DFT results

Measurements on CdO (Fm-3m) find a mean surface energy of 0.5 J/m² (rough surface enthalpy from heat of dissolution of powder, heat of solution calorimetry).
Q: What does DFT-LDA give for a (001) slab of rock-salt CdO (16.3 Å film)?
A: The surface energy is 0.82 J/m².

Q: What does GGA-PBE give for Li<sub>8</sub>SiGeO<sub>8</sub> (Amm2)?
A: The bulk modulus is 87 GPa.

Task: estimate the SevenNet-l3i5 (machine-learned potential) result for a neutral Ti antisite on the Hf site in HfTi<sub>3</sub>N<sub>4</sub> (Pm-3m) (32-atom cell, from the pure elements).
Answer: formation energy -0.18 eV

Task: estimate the DFT-LDA result for a (110) slab of MnNiAl<sub>2</sub> (P4/mmm) (7.9 Å film) (remark: doubtful: it includes the strain energy of another functional's geometry).
Answer: surface energy 2.19 J/m²

Q: What does DFT-LDA give for the (11-20) surface of Sn2GeSi (R3m) (4.2 Å film, hydrogen-capped)?
A: The electron affinity is 3.47 eV.

Task: estimate the GGA-PBEsol result for the (110) surface of Sn (Fm-3m) (8.4 Å film).
Answer: density of states within about 0.2 eV of the Fermi level 0.647 states/eV per atom

In the lab, MoSe2 (P63/mmc) shows a band gap of 1.14 eV (2H, single crystal, 300 K, photoluminescence).
Q: What does HSE06@PBE give for 2H-MoSe<sub>2</sub>?
A: The calculated widest gap near the Fermi level is 1.190 eV and the calculated gap between filled and empty levels is 1.190 eV.

Q: What does HSEsol give for a free-standing 2D crystal of WMoTeS<sub>3</sub>?
A: The calculated band gap is 0.48 eV.

Q: What does GGA-PBEsol give for a (110) slab of full-Heusler NbFe<sub>2</sub>Al (Fm-3m) (10.5 Å film) (remark: doubtful)?
A: The calculated band gap is 0.00 eV.

Measurements on SnO2 (P42/mnm) find an ionisation energy of 8.6 eV.
Q: What does GGA-PBEsol give for a (100) slab of rutile SnO<sub>2</sub> (11.9 Å film)?
A: The ionization energy is 8.05 eV.

Q: What does GGA-PBE give for SnPN<sub>3</sub> (Amm2)?
A: The lattice constant a is 3.028 Å, the lattice constant b is 5.505 Å and the lattice constant c is 8.463 Å.

Q: What does GGA-PBEsol give for the (101) surface of BaCr2As2 (I4/mmm) (3.8 Å film) (remark: not the ground state)?
A: The magnetic moment is 1.60 μB per atom.

Q: What does r2SCAN+SOC give for a neutral W antisite on the Ta site in TaWN<sub>2</sub> (Pmm2) (32-atom cell)?
A: The density of states within about 0.4 eV of the Fermi level is 0.383 states/eV per atom.

Q: What does GGA-PBE give for a (001) slab of CrB-type CaSi (11.7 Å film)?
A: The surface energy is 0.76 J/m².

Task: estimate the r2SCAN+SOC result for V substituting for Ti (site 1 of 3) in TaTi3Si3Ge (Pmm2) (1 in 12).
Answer: density of states within about 0.4 eV of the Fermi level 0.530 states/eV per atom

As measured, MoN (phase not stated) has a work function of 5.33 eV (capacitor top electrode material).
Q: What does GGA-PBEsol give for a (10-10) slab of MoN (P6<sub>3</sub>/mmc) (9.8 Å film)?
A: The work function is 4.86 eV.

Task: estimate the r2SCAN+D3(BJ) result for Na<sub>3</sub>LiC<sub>2</sub>O<sub>6</sub> (Cm) (remark: doubtful).
Answer: hole mass (harmonic mean over directions) 2.956 m_e

Task: estimate the GGA-PBEsol result for HfGe<sub>2</sub>SiO<sub>8</sub> (Cmmm).
Answer: formation energy -2.42 eV per atom

Task: estimate the revTPSS result for a free-standing 2D crystal of GeCrTe<sub>3</sub>.
Answer: electron affinity 4.61 eV

Task: estimate the GGA-PBEsol result for the (11-20) surface of RuPt (P-6m2) (5.5 Å film).
Answer: density of states within about 0.2 eV of the Fermi level 1.684 states/eV per atom

Q: What does GGA-PBEsol give for a neutral vacancy on the O sublattice (next to 2 Ti and 1 Zr) in ZrTiO<sub>4</sub> (Pmc2<sub>1</sub>) (24-atom cell)?
A: The mean outward shift of the defect site's first shell of neighbours is 0.035 Å and the largest shift of a host atom is 0.210 Å.

Q: What does PBE0@PBE give for a (11-20) surface slab of CsMgCl<sub>3</sub> (about 7 Å thick (on the ordered crystal's own axes), with I for the outermost Cl)?
A: The ionization energy is 7.07 eV.

Q: What does GGA-PBE give for a (110) slab of α-HAlO<sub>2</sub> (6.9 Å film)?
A: The electron affinity is 2.79 eV.

Task: estimate the PET-OMat-S (machine-learned potential) result for a (11-20) slab of Sn<sub>2</sub>SeTe (R-3m) (6.5 Å film).
Answer: surface energy 0.41 J/m²